With MACE-MPA-0 (machine-learned potential), we obtain for Al₃SbAs₂ in P3m1 (-4.5% biaxial strain in the (0001) plane, other dimensions held) a lowest optical-branch frequency at the BZ center (negative for an imaginary mode) of 52.64 cm^-1.
With SevenNet-l3i5 (machine-learned potential), we obtain for SnGe₄Pb in C2 an average volume per atom of 25 Å^3/atom.
Calculations on GeSi₃O₈ in C2 (-2.25% biaxial strain in the (001) plane, other dimensions held) with DFT (PBE) yield a mean NN distance of 1.639 Å, a d_min(Ge–first shell) of 1.754 Å and a distance from germanium to the furthest atom in its first coordination sphere of 1.755 Å.
Calculations on Pd3Fe in Fm-3m with DFT (PBE) yield an average volume per atom of 15 Å^3/atom.
Calculations on Ga3As2Sb in P3m1 with DFT (PBE) yield a formation enthalpy of -0.3 eV per atom.
With rev-vdW-DF2, we obtain for MoAl3 in I4/mmm a lowest optical-branch frequency at the BZ center (negative for an imaginary mode) of 192.3 cm^-1.
With DFT (PBEsol), we obtain for TaZrTi2Si8 in Amm2 an average volume per atom of 15 Å^3/atom.
With RPBE, we obtain for ScInO3 in R3c (-1% biaxial strain in the (10-10) plane) an energy relative to the unstrained structure of 1.774 meV atom⁻¹ and an average in-plane stress (tensile positive) of -2.260 GPa.
Calculations on Si₂CGe in P3m1 (-2.4% uniaxial strain along [0001]) with LAK yield a density of states within about 0.2 eV of the Fermi energy of 0.109 states/eV per atom, an energy relative to the unstrained structure of 9.293 meV atom⁻¹ and a uniaxial stress (tension positive) of -8.005 GPa.
Calculations on Co₂Pt₂PdNi in C2/m (-0.5% biaxial strain in the (001) plane) with WC yield a net spin moment of 0.9 μB per atom.
Calculations on rhombohedral BiFeO₃ (+1% biaxial strain in the (0001) plane) with DFT (PBEsol) yield a largest on-site spin moment of 3.643 Bohr magnetons. As measured, unstrained BiFeO3 (rhombohedrally distorted perovskite, R3c) has an ordered moment of 4.11 μB (single crystal, for Fe).
Calculations on CsCl-type TlI in Pm3̄m with HSE06@PBE yield a calculated bandgap energy of 2.4 eV. Experimentally, TlI (Cmcm) has a band gap of 2.8 eV.
Calculations on cubic PbZrO3 in Pm-3m with DFT (PBEsol) (remark: doubtful: it includes the strain energy of another functional's geometry) yield a formation enthalpy of -2.5 eV per atom.
Calculations on Hg₄S₂SeTe in P3m1 with Stillinger-Weber (force field) yield a lowest optical-branch frequency at the BZ center (negative for an imaginary mode) of 29.96 cm^-1.
With DFT (r2SCAN), we obtain for ScLuAl₂O₆ in I4̄2m a reciprocal of the direction-averaged inverse hole effective mass of 1.180 m_0.
Calculations on SrLaNi₃O₇ in Cm with PBE+U yield a formation enthalpy of -1.9 eV per atom.